First-principles data

## Si2O3(OH)2 in C2, monoclinic
DD-r2SCANH results
theoretical band gap: 10.6 eV

## Fe(OH)2F in C2, monoclinic
HSE06 results
theoretical band gap: 4.2 eV

## Ba2SeI2 in R-3m, rhombohedral
r2SCAN results
theoretical band gap: 3.2 eV

## Na2BaBi2O5 in P1, triclinic
HSE06 results
theoretical band gap: 3.4 eV

## NaPbLaF6 in P3
HSE06 results
theoretical band gap: 6.6 eV

## Ba2GeS4 in Pnma
DD-r2SCANH with spin-orbit coupling results
theoretical band gap: 4.1 eV

## rubidium hexafluoroantimonate in Fm-3m, cubic
HSE06 results
theoretical band gap: 8.1 eV

## KLiZrF6 in Cmcm, orthorhombic
r2SCAN results
theoretical band gap: 7.4 eV

## RhOF in Pmmn, orthorhombic
r2SCAN+rVV10 results
theoretical band gap: 0.5 eV

## Cu3VS4 in I-42m, tetragonal
r2SCAN+rVV10 results
theoretical band gap: 0.1 eV
measured: Cu3VS4 (sulvanite type): optical gap 1.3 eV (optical)

## La2CdSn2 in P4/m
PBEsol results
theoretical band gap: 0.0 eV

## Cu2GaAlS4 in P-4m2
r2SCANh results
theoretical band gap: 2.0 eV

## chalcopyrite BeSnAs2
HSE06 results
theoretical band gap: 1.3 eV

## Ta3Ni4Be2Si2 in Immm, orthorhombic
PBE results
theoretical band gap: 0.0 eV

## KEuTa2O6 in Fm-3m, cubic
r2SCAN results
theoretical band gap: 0.0 eV

## CsMnReCl7 in P3m1, trigonal
r2SCAN+U results
theoretical band gap: 1.6 eV

## LiSc(SO4)2 in P42/m
r2SCAN results
theoretical band gap: 5.0 eV

## Mn5Se2S3 in R3m
HSE06 results
theoretical band gap: 3.0 eV

## K2Au2P2Se6 in C2/m
HSE06 results
theoretical band gap: 1.7 eV
measured: band gap 1.93 eV (powder, 295 K, diffuse reflectance absorption edge)

## CaCdS2 in R-3m, rhombohedral
HSE06 results
theoretical band gap: 3.5 eV

## double perovskite Ba2PrTaO6 in C2/m, monoclinic
HSE06 results
remark: 4f levels left out
theoretical band gap: 5.0 eV

## Cu2UCl6 in P-62m, hexagonal
r2SCAN+rVV10 results
theoretical band gap: 0.2 eV

## Ga2(NH2)F5 in P1
r2SCAN+rVV10 results
theoretical band gap: 4.7 eV

## BiMgO2Br in P4mm, tetragonal
optB86b-vdW results
theoretical band gap: 2.3 eV